Computed values

| Formula | Space group | Case | Theory | Average volume per atom [Å^3/atom] | experiment |
|---|---|---|---|---|---|
| In₂CS | P3m1, #156 | biaxial ε∥ = +2%, (0001) plane | MACE-MPA-0 (machine-learned potential) | 22 | - |
| Fe4CoMnNi2 | P4/mmm | - | MACE-MPA-0 (machine-learned potential) | 12 | - |
| Pt₃PdSi₄ | Pm, #6 | -2% uniaxial strain parallel to [100] | PBE | 15 | - |
| Zr₃Ag | Pm3̄m, #221 | biaxial ε∥ = -0.5%, (001) plane | PBEsol | 20 | unstrained Zr3Ag (P4/mmm): volume = 20.78 Å³/atom (diffraction) |
| Zr₂Ti₃N₅ | R3̄m, #166 | - | PBE | 11 | - |
| Sn₂Cd₂Se₃Te | Pmmm, #47 | biaxial ε∥ = +2.25%, (001) plane | PBE | 28 | - |
| SbTe₄ | P4/mcc, #124 | - | SCAN | 32 | - |
| CuAu-I ordered InGaAs2 | P-4m2 | - | PBE+D3(BJ) | 26 | - |